{"formula": "calcia (CaO)", "case": "4 GPa", "experimental value": "CaO (Fm-3m) at ambient pressure: shear modulus 81 GPa, Young's modulus 181 GPa (polycrystal, 273 K), C11 222 GPa (298 K), C12 58.1 GPa (Brillouin scattering); CaO (cubic, Fm-3m) at ambient pressure: C44 80.6 GPa; CaO (rock salt, Fm-3m) at ambient pressure: Poisson's ratio 0.218 (298 K, Hill average of single-crystal constants, pulse ultrasonics)", "xc": "PET-OMAD-S (machine-learned potential)", "G_VRH [GPa]": 82.33, "Young's modulus E in the Hill approximation [GPa]": 203.2, "elastic tensor component C11 [GPa]": 257.7, "elastic tensor component C12 [GPa]": 62.11, "elastic tensor component C44 [GPa]": 73.39, "Poisson's ratio (Voigt–Reuss–Hill average)": 0.234}
{"formula": "rhombohedral YNaSe2", "sg": "R-3m, #166", "xc": "DFT (PBEsol)", "G_VRH [GPa]": 26.55, "Young's modulus E in the Hill approximation [GPa]": 65.64, "elastic tensor component C11 [GPa]": 92.03, "elastic tensor component C12 [GPa]": 24.36, "elastic tensor component C13 [GPa]": 22.72}
{"formula": "rhombohedral ZnMgO2", "sg": "R3m, #160", "case": "ε_biax = -0.75% in the (0001) plane", "xc": "DFT (PBEsol)", "G_VRH [GPa]": 40.95, "Young's modulus E in the Hill approximation [GPa]": 111.8, "elastic tensor component C11 [GPa]": 216.6, "elastic tensor component C12 [GPa]": 110.4, "elastic tensor component C13 [GPa]": 89.40}
{"formula": "cubic Hf4CN3", "sg": "Pm-3m, #221", "xc": "PET-OMAD-S (machine-learned potential)", "G_VRH [GPa]": 170.1, "Young's modulus E in the Hill approximation [GPa]": 419.0, "largest normal-mode wavenumber at the simulation cell's Brillouin-zone center [cm^-1]": 586.7, "enthalpy of mixing ΔH_mix from the Fm-3m end members HfC and HfN [meV atom⁻¹]": -51.66, "Poisson's ratio (Voigt–Reuss–Hill average)": 0.232, "longitudinal acoustic velocity (polycrystalline average) [km s⁻¹]": 5.945}
{"formula": "rhombohedral ZnMgSSe", "sg": "R3m, #160", "xc": "PET-OMAD-S (machine-learned potential)", "G_VRH [GPa]": 21.52, "Young's modulus E in the Hill approximation [GPa]": 57.39, "elastic tensor component C11 [GPa]": 90.83, "elastic tensor component C12 [GPa]": 41.21, "elastic tensor component C13 [GPa]": 36.56, "elastic tensor component C33 [GPa]": 107.1}
{"formula": "cubic Hg4Se3S", "sg": "P-43m, #215", "xc": "DFT (PBEsol)", "G_VRH [GPa]": 14.37, "Young's modulus E in the Hill approximation [GPa]": 39.56, "largest normal-mode wavenumber at the simulation cell's Brillouin-zone center [cm^-1]": 235.8, "enthalpy of mixing ΔH_mix from the F-43m end members HgS and HgSe [meV atom⁻¹]": 3.593, "Poisson's ratio (Voigt–Reuss–Hill average)": 0.377, "longitudinal acoustic velocity (polycrystalline average) [km s⁻¹]": 3.029}
{"formula": "hexagonal beryllium (Be)", "sg": "P6_3/mmc, #194", "case": "1.5 GPa", "experimental value": "Be (P63/mmc) at ambient pressure: shear modulus 147 GPa, Young's modulus 287 GPa (298 K, I-70 grade), C12 26.8 GPa (single crystal, 300 K), C13 14 GPa (single crystal, 300 K), C33 356.7 GPa (single crystal, 300 K); Be (hexagonal, P63/mmc) at ambient pressure: C11 281 GPa (single crystal)", "xc": "PET-OMAD-S (machine-learned potential)", "G_VRH [GPa]": 138.2, "Young's modulus E in the Hill approximation [GPa]": 304.2, "elastic tensor component C11 [GPa]": 293.9, "elastic tensor component C12 [GPa]": 46.27, "elastic tensor component C13 [GPa]": 34.61, "elastic tensor component C33 [GPa]": 322.7}
{"formula": "cubic dipalladium silicide (Pd2Si)", "sg": "Fm-3m, #225", "experimental value": "Pd2Si (P-62m): Debye temperature 337 K (calorimetric, low-temperature specific heat)", "xc": "MACE-MPA-0 (machine-learned potential)", "G_VRH [GPa]": 44.41, "Young's modulus E in the Hill approximation [GPa]": 120.3, "Poisson's ratio (Voigt–Reuss–Hill average)": 0.354, "longitudinal acoustic velocity (polycrystalline average) [km s⁻¹]": 4.810, "polycrystalline transverse sound velocity [km s⁻¹]": 2.287, "Debye characteristic temperature from elastic data [K]": 305.8}
{"formula": "alpha-cristobalite GeO2", "sg": "P41212", "experimental value": "GeO2 (amorphous): shear modulus 18.7 GPa (glass, listed for glass transition range), Young's modulus 43 GPa", "xc": "DFT (PBEsol)", "G_VRH [GPa]": 23.78, "Young's modulus E in the Hill approximation [GPa]": 50.94, "elastic tensor component C11 [GPa]": 45.99, "elastic tensor component C12 [GPa]": 2.95, "elastic tensor component C13 [GPa]": 10.14}
{"formula": "cubic Hg4TeS3", "sg": "P-43m, #215", "xc": "DFT (PBE)", "G_VRH [GPa]": 13.69, "Young's modulus E in the Hill approximation [GPa]": 37.32, "largest normal-mode wavenumber at the simulation cell's Brillouin-zone center [cm^-1]": 229.2, "enthalpy of mixing ΔH_mix from the F-43m end members HgTe and HgS [meV atom⁻¹]": 22.56, "Poisson's ratio (Voigt–Reuss–Hill average)": 0.363, "longitudinal acoustic velocity (polycrystalline average) [km s⁻¹]": 2.963}
{"formula": "rock-salt ScBi", "sg": "Fm-3m", "xc": "DFT (PBEsol)", "G_VRH [GPa]": 32.22, "Young's modulus E in the Hill approximation [GPa]": 82.82, "elastic tensor component C11 [GPa]": 147.0, "elastic tensor component C12 [GPa]": 22.96, "elastic tensor component C44 [GPa]": 20.10, "largest normal-mode wavenumber at the simulation cell's Brillouin-zone center [cm^-1]": 194.2}
{"formula": "cubic strontium dichloride", "experimental value": "shear modulus 16.1 GPa (fluorite), C11 68 GPa (fluorite, single crystal, 300 K, ultrasonic), C12 17.3 GPa (195 K, ultrasonic pulse echo), C44 9.45 GPa (fluorite, single crystal, 300 K, ultrasonic)", "xc": "DFT (LDA)", "G_VRH [GPa]": 16.78, "Young's modulus E in the Hill approximation [GPa]": 44.69, "elastic tensor component C11 [GPa]": 82.02, "elastic tensor component C12 [GPa]": 25.33, "elastic tensor component C44 [GPa]": 11.65, "largest normal-mode wavenumber at the simulation cell's Brillouin-zone center [cm^-1]": 217.0}
{"formula": "rhombohedral RbO3I", "sg": "R3m, #160", "xc": "DFT (PBEsol)", "G_VRH [GPa]": 18.24, "Young's modulus E in the Hill approximation [GPa]": 44.85, "elastic tensor component C11 [GPa]": 56.53, "elastic tensor component C12 [GPa]": 17.66, "elastic tensor component C13 [GPa]": 15.27}
{"formula": "ScInN2", "sg": "P-4m2", "case": "+1% biaxial strain in the (001) plane", "xc": "DFT (PBEsol)", "G_VRH [GPa]": 44.27, "Young's modulus E in the Hill approximation [GPa]": 119.9, "elastic tensor component C11 [GPa]": 227.4, "elastic tensor component C12 [GPa]": 78.09, "elastic tensor component C13 [GPa]": 120.6}
{"formula": "InGaN2", "sg": "R-3m", "case": "-2% biaxial strain in the (0001) plane", "xc": "DFT (PBEsol)", "G_VRH [GPa]": 122.3, "Young's modulus E in the Hill approximation [GPa]": 311.5, "elastic tensor component C11 [GPa]": 406.6, "elastic tensor component C12 [GPa]": 172.2, "elastic tensor component C13 [GPa]": 112.6}
{"formula": "Rb3KF4", "sg": "Pm-3m", "xc": "DFT (PBEsol)", "G_VRH [GPa]": 15.20, "Young's modulus E in the Hill approximation [GPa]": 39.04, "largest normal-mode wavenumber at the simulation cell's Brillouin-zone center [cm^-1]": 185.8, "enthalpy of mixing ΔH_mix from the Fm-3m end members KF and RbF [meV atom⁻¹]": 8.545, "Poisson's ratio (Voigt–Reuss–Hill average)": 0.284, "longitudinal acoustic velocity (polycrystalline average) [km s⁻¹]": 3.727}